DFT-PBE predicts that InGaAs2 (space group Cm) has a mean atomic volume of 26.7 Å³/atom.
PBE+D3(BJ) predicts that 1T-platinum diselenide (space group P3̄m1, no. 164) has a mean atomic volume of 19.8 Å³/atom. Experimentally, PtSe2 (P-3m1) has a volume of 20.18 Å³/atom (diffraction).
SevenNet-l3i5 (machine-learned potential) predicts that Sc₂GeSiO₇ (space group Cm, no. 8) has a mean atomic volume of 12.3 Å³/atom.
rigid-ion Morse (force field) predicts that SnGeSi₂O₈ (space group Immm, no. 71) has a mean atomic volume of 9.5 Å³/atom.
PBE+D3(BJ) gives antimony triselenide (space group C2/m, no. 12) a mean atomic volume of 26.2 Å³/atom. Experimentally, Sb2Se3 (Pnma) has a volume of 26.92 Å³/atom (diffraction).
DFT-PBE gives SiGe₂C₂ (space group Cm, no. 8) a mean atomic volume of 14.1 Å³/atom.
AM05 predicts that GeTiO₄ (space group Pmmm, no. 47) has a mean atomic volume of 10.1 Å³/atom.
DFT-PBEsol gives Heusler Co₂FeGe (space group Fm3̄m, no. 225) a mean atomic volume of 11.3 Å³/atom.